Calculated properties

EAM (force field) run on face-centered cubic palladium finished: volume per atom = 14.7 A^3/atom [expt.: volume = 14.71 Å³/atom (diffraction)]
DFT (PBEsol) run on PbSi5 (P3m1) finished: N(E) within ~0.2 eV of EF = 0.159 states/eV per atom
DFT-LDA run on GaInMgO4 (R3m), (11-20) surface, 6.6 Å film finished: ionisation energy = 6.39 eV
DFT (PBEsol) run on SSeTeZn3 (P3m1), (11-20) surface, 8.1 Å film finished: mean NN distance = 2.371 Å, z_max − z_min of the slab's atomic positions = 7.002 Å, min. internuclear distance = 2.254 Å
DFT (PBEsol) run on Ga3KNa (I4/mmm) finished: N(E) within ~0.4 eV of EF = 0.189 states/eV per atom
DFT-LDA run on CdO2Pb (P4mm) (remark: doubtful: the gap is so narrow that the bands may be crossed or inverted) finished: calculated band gap = 0.07 eV
DFT-LDA run on CsCl (Pm-3m), (110) surface, 14.0 Å film finished: mean NN distance = 3.411 Å, z_max − z_min of the slab's atomic positions = 11.17 Å, min. internuclear distance = 3.400 Å
DFT (PBEsol) run on ordered Mg0.6Zn0.4O (I4/mmm), (110) surface, 4.2 Å film finished: specific surface energy = 0.89 J/m^2
DFT (PBEsol) run on rocksalt tin arsenide (Fm-3m), (110) surface, 8.1 Å film finished: mean NN distance = 2.721 Å, z_max − z_min of the slab's atomic positions = 6.859 Å, min. internuclear distance = 2.709 Å
DFT (PBE) run on Co7Ge6Hf4 (Im-3m), neutral Hf vacancy, 34-atom cell, from the pure elements (remark: doubtful: it includes the strain energy of another functional's geometry) finished: E_form = 2.72 eV
DFT (r2SCAN) run on PtCu5 (Cmmm), (010) surface, 16.1 Å film (remark: doubtful: the k-mesh, or the interpolation on it, may be too coarse) finished: N(E) within ~0.2 eV of EF = 0.333 states/eV per atom
optB88-vdW run on zincblende boron phosphide (F-43m) finished: volume per atom = 11.8 A^3/atom [expt.: volume = 11.77 Å³/atom (diffraction)]
DFT-LDA run on ordered Mg0.2Zn0.8O (R3m), Al atom occupying a Zn lattice site (site 4 of 4), 1 in 12 finished: calculated energy separation between the highest filled and lowest empty states = 0.000 eV
PET-MAD-S 1.6+D3(BJ) (machine-learned potential) run on trigonal lithium hexafluorozirconate, (10-10) surface, 4.3 Å film finished: specific surface energy = 0.51 J/m^2
DFT (PBE) run on As2GaIn2Sb (P3m1), neutral In vacancy (next to 4 As), 24-atom cell finished: mean radial shift ⟨Δr⟩ of the defect's first neighbours (negative if inward) = -0.296 Å, max. displacement of host atoms = 0.319 Å
DFT (PBE) run on B20 iron monosilicide, (001) surface, 8.9 Å film (remark: doubtful: the average over energy may be far from the value at the Fermi level itself, and can even change the other way) finished: N(E) within ~0.2 eV of EF = 1.284 states/eV per atom
HSE06@PBE run on LaSi2TaO8 (I-4m2), (100) surface, 10.3 Å film finished: ionisation energy = 8.16 eV
DFT (PBEsol) run on BaI2Na4S2 (P4/mmm), Te atom occupying an I lattice site (4-fold site), 25% Te finished: net spin magnetic moment per cell = 0.947 μ_B, highest spin moment of any atom = 0.210 μ_B
DFT (PBEsol) run on AsBaCeNaO6 (F-43m), neutral Ce antisite on the Ba site, 40-atom cell finished: highest spin moment of any atom = 0.822 μ_B
PET-OMat-S (machine-learned potential) run on AsCd2I (R3m), (11-20) surface, 6.7 Å film finished: specific surface energy = 0.16 J/m^2
DFT (PBEsol) run on AsGa4N3 (P-43m), Ge atom occupying a Ga lattice site, 1 in 16 finished: unit-cell edge length a = 4.800 Å, average distance from the dopant site to its 4 nearest neighbors = 2.032 Å, relative change in volume per atom = 0.052 %
DFT (PBEsol) run on GeMoSi (I4mm) (remark: without LO-TO splitting) finished: top zone-centre optical mode = 365 cm⁻¹
DFT (r2SCAN) run on As4NiPt (P2_1/c) finished: volume per atom = 17.0 A^3/atom
revPBE run on Ge2STe (Cm), (010) surface, 4.0 Å film (remark: doubtful: it includes the strain energy of another functional's geometry) finished: specific surface energy = 0.09 J/m^2